DFT results

Crystal & Symmetry & System & Functional & Remark & Result & lab value \\
\hline
ordered InGa₀.₅Al₀.₅O₃ & R3, no. 146 & - & DFT (LDA) & - & orientationally averaged effective hole mass (harmonic average) 1.852 m_0; mixing energy relative to In₃AlO₆ and Ga₃AlO₆ in the R3 structure 4.947 meV per atom & - \\
chalcopyrite MgSiAs₂ & - & - & GLLB-SC & - & theoretical widest band gap in the vicinity of the Fermi level 2.223 eV; theoretical gap between the highest occupied and lowest unoccupied levels 2.223 eV & band gap 1.83 eV \\
GaBP₂ & R3m, no. 160 & - & HSE06@PBE & - & theoretical minimum direct band gap 2.167 eV & - \\
B27 TiSi(001) surface & - & 7.4 Å film & DFT-PBE & - & density of electronic states g(E) within roughly 0.2 eV on either side of the Fermi level 1.013 states/eV per atom & - \\
HfZrTiGeO₈ & I4̄, no. 82 & - & WC & doubtful: it includes the strain energy of another functional's geometry & mixing energy relative to HfZrTi₂O₈ and HfZrGe₂O₈ in the I4̄ structure -7.862 meV per atom & - \\
NiAs-type TiS(101̄0) surface & - & 11.0 Å film & DFT-PBEsol & - & theoretical band gap 0.00 eV & - \\
wurtzite InP(101̄0) surface & P6₃mc, no. 186 & 14.6 Å film & DFT (LDA) & - & theoretical minimum direct band gap 0.973 eV & InP (P63mc): band gap 1.42 eV (nanostructure, 300 K, photoluminescence) \\
CoFe intermetallic & Cmme, no. 67 & (010) slab, 4.0 Å film & DFT-PBE & - & total magnetic moment per atom 2.27 μ_B/atom & - \\
CoNiCu intermetallic & I4mm, no. 107 & (110) slab, 3.5 Å film & DFT (r2SCAN) & - & total magnetic moment per atom 0.91 μ_B/atom & - \\
RuIr intermetallic & P6̄m2, no. 187 & (112̄0) slab, 9.5 Å film & DFT (LDA) & - & workfunction 4.70 eV & - \\
Ga₅AlN₆ (gallium aluminum nitride) & P3m1, no. 156 & - & r2SCAN+rVV10 & - & theoretical widest band gap in the vicinity of the Fermi level 2.616 eV; theoretical gap between the highest occupied and lowest unoccupied levels 2.616 eV & - \\
BaCd₂CTe & P3m1, no. 156 & - & PET-MAD-S 1.6 (machine-learned potential) & - & bulk elastic modulus 51 GPa & - \\